Computed values

rock-salt PbTe (001) surface, 6.6 Å film; PBEsol; CBM depth below vacuum 3.2 eV; vs lab value: PbTe (Fm-3m): electron affinity 4.6 eV
Ga₂PSb (P4̄m2, #115), Sb_P⁰, 32-atom cell, from the pure elements; PBE; formation enthalpy 0.3 eV
L10 NiPt (P4/mmm), (110) surface, 5.8 Å film; EAM (force field); surface energy 2.5 J/m^2
Nb2CN (Imm2); r2SCAN; a-axis lattice constant 3.004 Å; b lattice parameter 5.721 Å; cell parameter along the c axis 5.204 Å
khatyrkite (Al₂Cu); PBEsol; V/N 14 Å3/atom; vs lab value: volume 14.96 Å³/atom (diffraction)
Na₃PS₄, (001) surface slab, about 14 Å thick (on the ordered crystal's own axes), with Te for the outermost S; PBEsol; CBM depth below vacuum 4.0 eV
ScAlCS (Pmm2, #25), Al_Sc⁰, 32-atom cell, from the pure elements; PET-OMat-S (machine-learned potential); formation enthalpy 0.8 eV
InGa₃Sb₄ (P4̄3m, #215), Sn_Ga, 1 in 12; r2SCAN (remark: doubtful); substitution energy 1.0 eV
LaRu₂As₂ (100) surface (I4/mmm, #139), 6.3 Å film; PET-OMAD-S (machine-learned potential); surface energy 1.5 J/m^2
Th₂CoN₃ (Immm, #71); PBEsol; a-axis lattice constant 3.526 Å; b lattice parameter 3.750 Å; cell parameter along the c axis 12.41 Å; mass density 11.43 g/cc; average nearest-neighbor distance 2.106 Å; minimum atomic pair distance r_min 1.875 Å
HfSiC₂ (R3m, #160); PBEsol (remark: doubtful); conduction-band effective mass 0.43 m_0
Cd₂SSe (112̄0) surface (P3m1, #156), 4.3 Å film; PBE; average nearest-neighbor distance 2.517 Å; slab thickness between the outermost nuclei 2.730 Å; minimum atomic pair distance r_min 2.483 Å
Bi₂BrI₅, atomically thin sheet; MS2 (remark: doubtful); CBM depth below vacuum 3.9 eV
Si3C (Pmn21), (100) surface, 6.7 Å film; PW91; ionization energy 4.8 eV
Ta₂O₅ (Cmmm, #65), N_O (site 1 of 3), 5% N; PBEsol; a-axis lattice constant 3.844 Å; b lattice parameter 13.02 Å; cell parameter along the c axis 3.864 Å; average distance from the impurity site to the 2 nearest atoms 1.989 Å; relative variation of the volume per atom -0.148 %
Sr₂TiNbO₆ (I4/m, #87); SevenNet-l3i5 (machine-learned potential); E_f -3.0 eV atom⁻¹
IrCo (001) surface (C2/m, #12), 8.6 Å film; PBEsol (remark: doubtful); net magnetization 0.8 μ_B/atom
SiAl2 (P-3m1), neutral Si vacancy, 27-atom cell, Al-rich; WC; formation enthalpy 0.2 eV
ZnSiN₂ (R3m, #160); PW91; conduction-band effective mass 0.21 m_0
LiCaSb (P4/nmm, #129), Bi_Sb, under +1% of biaxial strain in the (001) plane (on the ordered crystal's own axes), 1 in 8; r2SCAN+D4 (remark: doubtful: it includes the strain energy of another functional's geometry); substitution energy 0.5 eV
Ga₂PAs (Cm, #8), V_P⁰, under -0.75% of biaxial strain in the (11-20) plane ({110} on the underlying cubic axes), 36-atom cell; PW91 (remark: doubtful); total spin moment ms of the cell 0.444 μ_B; largest single-site spin moment (m_max) 0.034 μ_B
InBr₃ (C2/m, #12), atomically thin sheet, 2 layers; HSE06@PBE; ionization energy 8.1 eV
InTe (101) surface (I4/mcm, #140), 8.1 Å film; LDA; ionization energy 4.5 eV
L11 NiCu (R-3m); EAM (force field); V/N 11 Å3/atom
Co₂Ag (I4/mmm, #139); EAM (force field); compression modulus 152 GPa
WSeTe (P6₃mc, #186); LDA; calculated minimum direct band gap 1.379 eV
ZnSnN₂ (P6̄m2, #187), V_N⁰ (next to 2 Sn and 3 Zn), 32-atom cell; PBEsol (remark: doubtful); density of states N(E) averaged over approximately EF ± 0.4 eV 0.064 states/eV per atom
Sc₂InN₃ (101̄0) surface (P3̄m1, #164), 5.6 Å film; PBEsol; vacuum work function 3.0 eV
CuPt-ordered In₂AsSb (112̄0) surface, 6.8 Å film; PBE; CBM depth below vacuum 4.4 eV
V3Al3Bi2Sb (C2); LDA; net magnetization 0.1 μ_B/atom
CsK2RbN2O16Br2 (C222); WC (remark: doubtful: it includes the strain energy of another functional's geometry); E_f -0.3 eV atom⁻¹
Cs₂SnBr₂I₄ (110) surface (Imm2, #44), 20.6 Å film; PET-OMat-S (machine-learned potential); surface energy 0.0 J/m^2